Task: estimate the HSE06 hybrid DFT result for the (0 0 1) facet of La2Sb (space group Pnma) (15.7 Å film).
Answer: electron work function 2.66 eV

Task: estimate the DFT (PBEsol) result for neutral V_Ti in TiPt6Sn (space group P4/mmm) (32-atom cell, from the pure elements).
Answer: formation energy 4.01 eV

Task: estimate the r2SCAN meta-GGA result for neutral V_O (site 4 of 8) in Ti3SiO8 (space group Pm) (24-atom cell).
Answer: average outward displacement of the defect's nearest neighbors 0.196 Å and maximum change in position of a host atom 0.348 Å

Task: estimate the DD-RSH-CAM result for CdTiN2 (space group Pna21).
Answer: theoretical band gap 3.15 eV

Task: estimate the DFT-LDA result for As_S (6-fold site) in RbKAu2S2 (space group Amm2) (1 in 8) (remark: doubtful: it includes the strain energy of another functional's geometry).
Answer: substitution energy 1.89 eV

Task: estimate the PET-OMat-S (machine-learned potential) result for Al4PAsSb2 (space group Amm2).
Answer: ΔEf -0.30 eV per atom

Task: estimate the HSE06 hybrid DFT result for BaNaSF (space group P4/nmm).
Answer: volume per atom 22.6 Å^3/atom

Q: What does DFT-LDA give for the (010) surface of baddeleyite-type TiO2 (space group P21/c) (7.3 Å film)?
A: The ionization potential (IP) is 6.01 eV.
When TiO2 (anatase, I41/amd) is measured, the ionisation energy is 7.3 eV (valence band maximum relative to vacuum).

Q: What does OFR2 give for the (10-10) facet of La3Pt2NiIn3 (space group P-62m) (19.7 Å film)?
A: The near-Fermi-level density of states (DOS, window half-width ≈ 0.2 eV) is 0.823 states/eV per atom.

Q: What does r2SCAN meta-GGA give for As_Bi in BaPd4BiP2 (space group P4/mmm) (1 in 4)?
A: The near-Fermi-level density of states (DOS, window half-width ≈ 0.4 eV) is 0.553 states/eV per atom.

Task: estimate the DFT-LDA result for neutral V_I (site 3 of 4) in ZrI4 (space group C2/c) (40-atom cell).
Answer: total magnetic moment per cell 0.999 μ_B and largest single-site spin moment (m_max) 0.360 μ_B

Q: What does DFT (PBEsol) give for Sc4Ta2BC3 (space group P1)?
A: The ΔEf is -0.55 eV per atom.

Task: estimate the HSE06 hybrid DFT result for NbIr2Cu (space group I4/mmm).
Answer: C33 367.9 GPa, C44 151.7 GPa and Poisson's ratio (Hill) 0.321

Task: estimate the r²SCAN+D3(BJ) result for the (10-11) facet of Zr3O2 (space group R-3c) (6.9 Å film).
Answer: near-Fermi-level density of states (DOS, window half-width ≈ 0.2 eV) 0.677 states/eV per atom

Q: What does HSE06 hybrid DFT give for SrCaGeS4 (space group Fdd2)?
A: The crystal density is 2.957 g/cc, the ⟨dNN⟩ is 2.410 Å, the unit-cell parameter a is 7.671 Å, the b lattice parameter is 15.59 Å, the cell length c is 12.34 Å and the Ca–neighbour distance averaged over the 6 closest atoms is 2.874 Å.

Q: What does DFT (PBEsol) give for FePd3 (space group P63/mmc)?
A: The near-Fermi-level density of states (DOS, window half-width ≈ 0.4 eV) is 0.875 states/eV per atom, the spin polarization near the Fermi level is -41.93 % and the largest single-site spin moment (m_max) is 3.288 μ_B.
As measured, FePd3 (ordered AuCu3 type, Pm-3m) has an ordered moment of 2.73 μB (for Fe).